Crystal & Symmetry & Theory & Remark & Result & experiment \\
\hline
Ta$_3$Bi$_7$O$_{18}$ & C2/m & r2SCAN shifted to the HSE06 gap+SOC & - & direct absorption onset at α = 1 μm⁻¹ 3.60 eV; theoretical E$_{onset}$ − E$_g$ 0.36 eV; direct absorption onset at α = 10 μm⁻¹ 4.03 eV; optical absorption coefficient for vertical transitions at a wavelength of 589 nm 0.00 per μm; theoretical maximum power conversion efficiency of a 0.5 μm thick solar cell from direct absorption 0.9 % & - \\
In$_5$Ir$_2$La$_4$ & P2/m & DFT-r2SCAN & - & second-order elastic constant C$_{44}$ 34.9 GPa; second-order elastic constant C$_{55}$ 24.5 GPa; second-order elastic constant C$_{66}$ 29.0 GPa; second-order elastic constant C$_{15}$ -5.9 GPa; second-order elastic constant C$_{25}$ -1.1 GPa; second-order elastic constant C$_{35}$ 5.4 GPa & - \\
Sn$_2$Ni$_3$Ca$_2$ & Pmma & DFT-r2SCAN & - & Fermi-level density of states g(E$_F$) in the presence of SOC 0.56 per eV per atom & - \\
TlIF$_6$ & R$\bar{3}$m & DFT-r2SCAN & - & number of 6s electrons per thallium atom in filled states 2.0; occupied Tl 6s band centre relative to the VBM -2.18 eV; number of 6p electrons per thallium atom in filled states 0.3; occupied Tl 6p band centre relative to the VBM -3.90 eV; number of 5p electrons per iodine atom in filled states 1.7; occupied I 5p band centre relative to the VBM -7.08 eV & - \\
ThNiSn & F-43m & DFT-r2SCAN & - & bulk modulus B$_0$ 105 GPa & - \\
PdHoLaTe$_3$ & P2$_1$/m & r2SCAN+rVV10 & - & density of states at the Fermi level 0.036 per eV per atom & - \\
LiFeP2O7 & P21 & DFT-HSE06 & - & theoretical E$_g$ 4.17 eV & optical gap = 2.58 eV (single crystal, absorption edge in optical transmission) \\
UTlLiS$_3$ & Cmcm & DFT-r2SCAN & - & mean atomic volume 24.8 Å3/atom & - \\
Ti6PdC4 & Cmcm & DFT-r2SCAN & metallic, and in good metals electrons carry most of the heat & B/G ratio 1.67; P-wave velocity V$_P$ 8.16 km s⁻¹; transverse speed of sound 4.71 km s⁻¹; average acoustic velocity 5.23 km s⁻¹; T$_D$ 680 K; minimum phonon thermal conductivity 1.9 W/(m K) & - \\
MoTiB$_3$ & Cmcm & DFT-r2SCAN & - & Mo quadrupolar coupling magnitude 1.81 MHz; maximum molybdenum nuclear quadrupole resonance (NQR) frequency 0.537 MHz & - \\
GaKCl$_3$ & P2$_1$/c & r2SCAN+SOC & - & r²SCAN bandgap including SOC 4.55 eV & - \\
half-Heusler BiNiTm & - & DFT-r2SCAN & 4f levels left out & E$_{hull}$ 0.0 meV per atom; density 11.22 g/cm3; spin-orbit-corrected formation energy per atom -0.725 eV atom⁻¹ & - \\
MnRb$_4$As$_2$S$_8$ & P$\bar{1}$ & r2SCAN+rVV10 & - & mean atomic volume 28.1 Å3/atom & - \\
Nb$_2$SrBa$_3$O$_9$ & P6$_3$/mmc & r2SCAN shifted to the HSE06 gap & - & long-wavelength refractive index 1.96; high-frequency dielectric constant 3.85; optical constant n at 589 nm 2.00; long-wavelength refractive-index anisotropy 0.059; birefringence (λ = 589 nm) 0.065; constringence 35 & - \\
As$_2$Se$_2$S & R3m & r2SCAN+SOC & - & magnitude of the valence-band spin splitting 36 meV; conduction-band split-off energy 0.29 eV; SOC-induced conduction-band spin splitting 19 meV; spin-splitting parameter α of the conduction band 0.68 eV Å & - \\
Rh$_4$LaCa & F$\bar{4}$3m & DFT-r2SCAN & - & second-order elastic constant C$_{11}$ 190 GPa; second-order elastic constant C$_{12}$ 116 GPa; second-order elastic constant C$_{44}$ 58.0 GPa & - \\